First-principles data

Pt8Bi2Te in P4/mmm, at 1.5 GPa
functional: LDA
calculated energy band gap: 0.00 eV

AlTl$_{3}$ in No. 187
functional: LDA
remark: doubtful
mean density of states in a window of roughly ±0.2 eV centred on E$_{F}$: 0.343 states/eV per atom

PtCo$_{3}$Si$_{4}$ in No. 146
functional: SevenNet-l3i5 (machine-learned potential)
elastic stiffness c44: 41.24 GPa

ordered Mg$_{0.25}$Cd$_{0.5}$Zn$_{0.25}$Te in No. 6, at 4.5 GPa
functional: r2SCAN
volume: 30.3 Å3/atom

GeSi2O6 in C222, +0.8% uniaxial strain along [100]
functional: PBE
volume: 14.9 Å3/atom

PbSiGe$_{2}$ in No. 115, cell parameters taken from SnSiGe$_{2}$
functional: PBEsol
minimum optical phonon frequency ω$_{min}$ at the Γ point (imaginary modes negative): 35.63 cm⁻¹

ordered Hf$_{0.25}$Ti$_{0.75}$Si$_{2}$ in No. 25
functional: SCAN
mean density of states in a window of roughly ±0.4 eV centred on E$_{F}$: 0.246 states/eV per atom

spinel Co$_{3}$O$_{4}$
functional: PET-OMat-S (machine-learned potential)
remark: not the ground state
volume: 9.6 Å3/atom
measured: volume = 9.37 Å³/atom (diffraction)

SnSi2Ge3 in Cc, -1.5% biaxial strain in the (001) plane
functional: PBE
volume: 23.6 Å3/atom

CrCl$_{3}$, atomically thin sheet, isotropic in-plane strain of +1%
functional: HSE06
magnetization M: 0.75 μB/atom

ScInAl2O6 in R3
functional: PBEsol
volume: 10.3 Å3/atom

beta-Mo$_{2}$N, +3.6% biaxial strain in (001), no Poisson relaxation
functional: PBEsol
mean nearest-neighbour distance: 2.076 Å
shortest Mo–neighbor distance in the first coordination shell: 2.076 Å
d$_{max}$ from Mo to its first coordination shell: 2.186 Å

FePtNi2 in P-3m1
functional: EAM (force field)
minimum optical phonon frequency ω$_{min}$ at the Γ point (imaginary modes negative): 72.65 cm⁻¹

Al$_{5}$Ni$_{2}$ in No. 166, (0001)-plane biaxial strain: +1.6%
functional: LDA
a: 2.835 Å
unit cell dimension c: 42.02 Å
crystal density: 4.296 g cm⁻³
mean nearest-neighbour distance: 2.476 Å
shortest Ni–neighbor distance in the first coordination shell: 2.416 Å
d$_{max}$ from Ni to its first coordination shell: 2.435 Å

BaSrHfTiO6 in F-43m
functional: PBEsol
a: 8.052 Å
crystal density: 6.963 g cm⁻³
mean nearest-neighbour distance: 2.151 Å
shortest Sr–neighbor distance in the first coordination shell: 2.847 Å
d$_{max}$ from Sr to its first coordination shell: 2.847 Å

RuZrPb$_{2}$O$_{6}$ in No. 12
functional: MS2
magnetization M: 0.20 μB/atom

In3GaAl2N6 in P3m1, -2% uniaxial strain along [0001]
functional: PBEsol
hole effective mass m$_{h}$* harmonically averaged over directions: 0.360 mₑ
strain energy E$_{s}$: 3.982 meV per atom
uniaxial normal stress (compression negative): -4.669 GPa

PbTlLi$_{2}$ in No. 225, cell parameters taken from Li$_{2}$CdPb
functional: LDA
remark: doubtful
mean density of states in a window of roughly ±0.2 eV centred on E$_{F}$: 0.424 states/eV per atom
mean Fermi speed: 10.66 10⁵ m/s

Pb4SnSe5 in I4/mmm, +2.4% biaxial strain in the (001) plane, other dimensions held
functional: HSE06
calculated minimum direct energy gap: 0.475 eV

CuAu-ordered InCuTe$_{2}$
functional: revPBE
formation energy: -0.30 eV atom⁻¹
measured: InCuTe2 (I-42d): formation enthalpy = -107.1 kJ/mol, or -0.2775 eV/atom

ordered Ge$_{0.25}$Si$_{0.75}$ in No. 10, uniaxial ε_[100] = +1%, ε$_{⊥}$ = 0
functional: PBE
strain energy E$_{s}$: 1.241 meV per atom
uniaxial normal stress (compression negative): 1.868 GPa

ZrTiSiGe in Pmm2
functional: PBE
mean density of states in a window of roughly ±0.2 eV centred on E$_{F}$: 0.401 states/eV per atom

antifluorite K$_{2}$Se
functional: LDA (VWN)
remark: doubtful
hole effective mass m$_{h}$* harmonically averaged over directions: 2.789 mₑ

ordered Ga$_{0.5}$Al$_{0.5}$P$_{0.5}$Sb$_{0.5}$ in No. 119
functional: optB88-vdW
hole effective mass m$_{h}$* harmonically averaged over directions: 0.143 mₑ

Cd3HgTe4 in Pm, -1.5% uniaxial strain along [010]
functional: PBE
volume: 35.9 Å3/atom

ThRb$_{2}$F$_{6}$ in No. 189
functional: PBEsol
Voigt–Reuss–Hill shear modulus: 19.15 GPa
Young's modulus (Voigt–Reuss–Hill average): 50.34 GPa
elastic stiffness c11: 67.68 GPa
elastic stiffness c12: 34.68 GPa
elastic stiffness c13: 21.64 GPa

RuS$_{2}$ in No. 58
functional: PBEsol
formation energy: -0.68 eV atom⁻¹
measured: RuS2 (Pa-3): formation enthalpy = -197 kJ/mol (single crystal)

BiSbSe$_{3}$, atomically thin sheet
functional: LDA
ionization potential: 5.61 eV

WHfO$_{5}$ in No. 6
functional: PBEsol
conduction-band effective mass: 0.62 mₑ

MoSiC2 in P63mc
functional: SevenNet-l3i5 (machine-learned potential)
Voigt–Reuss–Hill shear modulus: 64.02 GPa
Young's modulus (Voigt–Reuss–Hill average): 178.1 GPa
elastic stiffness c11: 401.9 GPa
elastic stiffness c12: 202.0 GPa
elastic stiffness c13: 196.2 GPa
elastic stiffness c33: 455.2 GPa

Ti$_{3}$Se$_{2}$Te$_{4}$ in No. 156
functional: LDA
remark: doubtful: it includes the strain energy of another functional's geometry
formation energy: -0.87 eV atom⁻¹

CdCu$_{2}$SiSe$_{4}$ in No. 82
functional: PBEsol
calculated minimum direct energy gap: 0.424 eV